First-principles data

At the r2SCAN+D4 level, β-indium monoselenide ((0001) biaxial strain, ε = +0.8%) shows a lowest optical phonon at the zone centre (negative if imaginary) of 16.18 cm⁻¹.
According to r2SCAN, Co2Ni3Si10 (No. 139) (ε_biax = -2.25% in the (001) plane, all other strains zero) has a density of states within about 0.4 eV of the Fermi level of 0.139 states/eV per atom.
According to PET-MAD-S 1.6 (machine-learned potential), GaAl2SbAs2 (P3m1) (remark: without LO-TO splitting) has a highest zone-center phonon of 368 cm⁻¹.
According to revPBE, B2 AuCd (ε_biax = +2.4% in the (001) plane, all other strains zero) has a density of states within about 0.2 eV of the Fermi level of 0.262 states/eV per atom, a mean Fermi velocity of 15.02 10⁵ m/s, an energy relative to the unstrained cell of 14.12 meV/atom and a mean in-plane stress, positive in tension of 4.290 GPa.
According to PBE, lead titanate (PbTiO3) (No. 38) (ε_biax = +2% in the (001) plane, all other strains zero) has a calculated band gap of 2.4 eV.
At the optB88-vdW level, LiPO3 (R3m) shows a calculated band gap of 2.6 eV.
At the PBE level, Ba2ZrTiO6 (No. 99) ((110) biaxial strain, ε = +3%) shows a lattice constant a of 4.179 Å, a lattice constant c of 8.492 Å, a density of 5.715 g/cm³, a mean distance to the nearest neighbour of 2.187 Å, a shortest distance from Zr to its first shell of neighbours of 2.035 Å and a longest distance from Zr to its first shell of neighbours of 2.415 Å.
According to revPBE, a sheet of TaMoS2Se2 (remark: doubtful) has a work function of 5.5 eV.
According to PBEsol, Fe3Ni3O8 (No. 44) (-0.8% axial strain in the [001] direction) (remark: doubtful) has a longest distance from O to its first shell of neighbours of 1.980 Å and a mean transverse strain of 0.322 %.
According to GFN1-xTB (tight binding), hcp iridium (No. 194) (at a pressure of 20 GPa) (remark: without LO-TO splitting) has a highest zone-center phonon of 143 cm⁻¹.
According to PBE+D3(BJ), AsPTe3 (No. 12) (remark: without LO-TO splitting) has a highest zone-center phonon of 276 cm⁻¹.
At the PET-OMat-S (machine-learned potential) level, MgAl (No. 166) (+1% axial strain in the [1-100] direction) shows a volume of 20 Å³ per atom.
According to SevenNet-l3i5 (machine-learned potential), Y2PtZn (No. 123) has a formation energy of -0.8 eV per atom.
According to PBEsol, MgHfSi2O7 (C2) (+2.4% biaxial strain in the (010) plane, other dimensions held) has an electron effective mass of 0.51 electron masses.
According to r2SCAN, Nb2CuAl (No. 47) has a formation energy of -0.2 eV per atom.
At the r2SCAN level, In2Ga3AlSb6 (No. 156) shows a formation energy of -0.2 eV per atom.
At the LDA level, PbFeO2 (No. 123) shows a volume of 13 Å³ per atom.
At the PBE level, Sr2TiRuO6 (No. 123) shows a density of states within about 0.2 eV of the Fermi level of 0.349 states/eV per atom.
According to rigid-ion Morse (force field), Sc2Ti2O7 (No. 12) (-0.75% axial strain in the [100] direction) has an energy relative to the unstrained cell of 0.313 meV/atom and a uniaxial stress, positive in tension of -1.016 GPa.
At the rVV10 level, ZnSiSe3 (No. 8) (at a pressure of 2 GPa) shows a hole mass (harmonic mean over directions) of 0.484 m_e.
At the PBE level, NaLaHf2O6 (P4/mmm) shows a shear modulus (Hill average) of 85.06 GPa, a Young's modulus (Hill average) of 218.4 GPa, an elastic constant C11 of 323.8 GPa, an elastic constant C12 of 64.57 GPa and an elastic constant C13 of 99.50 GPa.
At the PBEsol level, Sc2GaAlO6 (No. 187) ((10-10) biaxial strain, ε = -1.5%) shows an energy relative to the unstrained cell of 5.033 meV/atom and a mean in-plane stress, positive in tension of -4.828 GPa.
At the PBE level, rock-salt rubidium hydride (No. 225) ((001) biaxial strain, ε = +0.75%) shows a calculated smallest direct gap of 2.922 eV. In the lab, unstrained RbH (Fm-3m) shows a band gap of 4.91 eV (powder, optical transmission).
At the MACE-MPA-0 (machine-learned potential) level, Mn3Co2Ni7 (No. 10) shows a formation energy of -0.1 eV per atom.